DFT results

Within BEEF-vdW, rock-salt tantalum carbide (Fm-3m, cubic) is found to have a cell volume per atom of 11.2 Å³/atom. In the lab, it shows a volume of 11.04 Å³/atom (diffraction).